Simulation summary

Cd2SSe [R3m] was studied in HSE06@PBE, where its calculated electronic band gap equals 1.39 eV. In4Sb3N [P-43m] was studied in DFT-LDA, where its calculated electronic band gap equals 0.00 eV. Within r²SCAN+D3(BJ), PtZrS4 [P2/m] is found to have a calculated electronic band gap of 0.90 eV. Experiment gives Li3Sb (P63/mmc) a band gap of 1.0 eV (α, Na3As type, thermal gap, approximate). Li3Sb [P63/mmc] was studied in DFT-LDA, where its calculated electronic band gap equals 0.34 eV. A (001) slab of InI (approximately 12 Å thick, with Tl on the outermost In sites) was studied in HSEsol, where its calculated electronic band gap equals 2.01 eV. Within PBE0@PBE, MgZnSSe [P3m1] is found to have a calculated electronic band gap of 3.38 eV. When bulk Ga0.5In0.5Sb (alloy, F-43m) is measured, the band gap is 0.43 eV. Within PBEsol+D3, a (11-20) slab of GaInSb2 [P3m1] (6.8-Å-thick slab) is found to have a calculated electronic band gap of 0.55 eV. A (10-11) slab of Li6TeO6 [R-3] (15.0-Å-thick slab) was studied in GGA-PBE, where its calculated electronic band gap equals 2.69 eV. Experimentally, GaTe0.5Se0.5 (alloy, monoclinic, C2/m) has a band gap of 1.8 eV (nanostructure, photoluminescence). An ultrathin sheet of Ga2TeSe [R3m] (layer number N = 1) was studied in PBE+D3(BJ), where its calculated electronic band gap equals 1.23 eV. An ultrathin sheet of BiSb3Se4Te2 [Pm] (2L) was studied in HSE06@PBE, where its calculated electronic band gap equals 0.84 eV. Ga2Cd3GeO8 [Cm] was studied in PBE0@PBE, where its calculated electronic band gap equals 2.42 eV. Measurements on GaP0.5As0.5 (alloy, F-43m) find a band gap of 2.05 eV. CuAu-ordered Ga2AsP was studied in HSE06@PBE, where its calculated electronic band gap equals 1.84 eV.